Simulation summary

crystal	symmetry	system	theory	remark	result	experimental value
InRuO4	P2/c	-	DFT-r2SCAN	-	calculated least direct gap 0.99 eV	-
Zr4InGe7	Pmm2	-	DFT-r2SCAN	-	formation energy -0.6 eV/atom	-
CdAl4Sb4S	R3m	-	Boltzmann equation in r²SCAN	-	share of the lattice thermal conductivity that is tunnelling between modes at 300 K by the Boltzmann equation in r2SCAN 0.47 %; ratio of the best direction's lattice thermal conductivity to the worst's at 300 K by the Boltzmann equation in r2SCAN 1.96; lattice thermal conductivity in its worst direction at 300 K by the Boltzmann equation in r2SCAN 7.54 W/(m K); mean width of the phonons, as a share of their frequency, at 300 K by the Boltzmann equation in r2SCAN 0.68 %; mean lattice thermal conductivity in r2SCAN at 300 K 12.36 W/(m K)	-
Sc2Ti2N3	C2/m, monoclinic	-	r²SCAN+DMFT at 600 K	with mostly assumed scattering	paramagnet's electronic thermal conductivity at 600 K by DMFT 17.5 W/(m K); paramagnet's power factor at 600 K by DMFT 0.0 μW/(cm K²)	-
Hf6ON2	P-31m	(11-21) surface	DFT-r2SCAN	-	work function 3.8 eV	-
Ba6Rh2Ag	P-31m	-	DFT-r2SCAN	the magnetic order is undecided	largest atomic moment 0.01 μB; magnetisation 0.01 T; size of the spin polarisation at Fermi level 28 %	-
Cs2Te	Pnma, orthorhombic	-	HSEsol	without LO-TO splitting	highest zone-center phonon frequency 89 cm-1	-
Ho2O2Se	P-3m1, trigonal	(01-11) facet	r²SCAN+rVV10	4f levels left out	ionization energy 5.0 eV	-
LiSbTeO6	P-31c, trigonal	-	DFT-r2SCAN	-	density 5.34 g/cm³; energy above competing phases -5 meV/atom; cohesive energy 4.04 eV/atom	-
Mg2B	P-3m1, trigonal	-	Meep, on r²SCAN	-	contrast of the mask's dense lines 98.0 %; mask's difference in best focus between two pitches 6.8 nm	-
Ni5SnAs2	I4/mmm, tetragonal	-	r²SCAN+rVV10	-	density 7.75 g/cm³; energy above competing phases 134 meV/atom; cohesive energy 4.39 eV/atom; states at Fermi level 0.33 per eV per atom	-
MgHgO2	R-3m, rhombohedral	-	DFT-HSE06	-	calculated least direct gap 1.93 eV; density 9.09 g/cm³; energy above competing phases 204 meV/atom	-
Sr4PdO6	R-3c, rhombohedral	-	DFT-r2SCAN	-	formation energy -2.4 eV/atom	-
CoTi3S6	R-3, rhombohedral	-	DFT-r2SCAN	-	formation energy -1.4 eV/atom	-
Cs4Re6S13	C2/c	-	G0W0 with spin-orbit coupling	-	calculated band gap 2.5 eV	-
InAl4Sb5	Imm2	-	strained cells' levels (r²SCAN, without spin-orbit coupling)	-	holes' deformation potential 3.3 eV	-
LiLa2MoO6	P2_1/c, monoclinic	-	r²SCAN+U	-	largest atomic moment 0.51 μB; magnetisation 0.09 T; lead of parallel spins over the best other order 1 meV per magnetic atom	-
AcCuOS	P4/nmm, tetragonal	-	DFT-r2SCAN	-	bulk modulus 85 GPa	-
GdNiSi3	Cmmm	(111) surface	r²SCAN+rVV10	-	surface energy 1.7 J/m2	-
SiTeS	P21/c	-	Boltzmann equation in r²SCAN+rVV10	-	share of the lattice thermal conductivity that is tunnelling between modes at 300 K by the Boltzmann equation in r2SCAN 2.98 %; ratio of the best direction's lattice thermal conductivity to the worst's at 300 K by the Boltzmann equation in r2SCAN 4.06; lattice thermal conductivity in its worst direction at 300 K by the Boltzmann equation in r2SCAN 0.79 W/(m K); mean width of the phonons, as a share of their frequency, at 300 K by the Boltzmann equation in r2SCAN 1.34 %; mean lattice thermal conductivity at 300 K by the Boltzmann equation in r2SCAN 1.91 W/(m K)	-
ZnCrO4	Cmcm, orthorhombic	(0 1 1) facet, spin polarisation off	r²SCAN+rVV10	-	ionization energy 8.0 eV	-
NdYCl3	C2/m, monoclinic	-	r²SCAN+rVV10	-	shear modulus 20 GPa; Young's modulus 49 GPa	-
RbAuS2	P4/mbm, tetragonal	-	G₀W₀@r²SCAN, before the exciton	-	calculated band gap by G0W0, before the exciton 2.50 eV	-
Sc6Co2Ru	Immm, orthorhombic	-	Meep, on r²SCAN	-	wire-grid extinction ratio at 193 nm 10.3 dB; wire-grid transmittance at 193 nm 26 %	-
Sc5Ru	Cmmm, orthorhombic	-	DFT-r2SCAN	-	bulk modulus 72 GPa	-
R-Nb2O5	C2/m	temperature: 80	DFT-r2SCAN	-	lattice thermal conductivity in its best direction at 80 K by the Boltzmann equation in r2SCAN 68.09 W/(m K); mean lattice thermal conductivity with one isotope of each element at 80 K by the Boltzmann equation in r2SCAN 57.79 W/(m K); share of the heat-carrying phonons' scattering that is by four-phonon collisions at 80 K by the Boltzmann equation in r2SCAN 2.9 %; free path beyond which half of the heat is carried at 80 K by the Boltzmann equation in r2SCAN 404.5 nm; lattice thermal conductivity along a at 80 K by the Boltzmann equation in r2SCAN 47.12 W/(m K); lattice thermal conductivity along b at 80 K by the Boltzmann equation in r2SCAN 68.09 W/(m K)	-
Mg3IrO6	R-3	-	r²SCAN with the gap of HSE06, with independent particles	-	film's extinction coefficient k at 248 nm 0.29; film's refractive index n at 248 nm 1.34	-
BaNb2O6	C222_1, orthorhombic	-	DFT-HSE06	-	calculated least direct gap 4.50 eV; calculated band gap with spin-orbit coupling 4.44 eV	band gap 3.77 eV (powder, diffuse reflectance), band gap 3.84 eV (powder, diffuse reflectance)
Y2InSn3	Cmmm, orthorhombic	-	the Boltzmann equation for a metal (r²SCAN, scaled by Ziman's formula, with PBEsol's spin-orbit correction)	-	phonon-limited resistivity at 77 K by Ziman's formula in r2SCAN, with any correction for spin-orbit coupling 5.13 μΩ cm	-
Sr2Y2O5	Pbam, orthorhombic	-	DD-RSH-CAM with spin-orbit coupling	-	calculated excess of the least direct gap over the band gap by DD-RSH-CAM 0.13 eV	-
Y2NS	R-3m	-	DFT-r2SCAN	-	shear modulus 84 GPa; Young's modulus 207 GPa	-
Ba3Si2As4	C2/c	-	DFT-r2SCAN	-	electronic permittivity by r2SCAN 8.56	-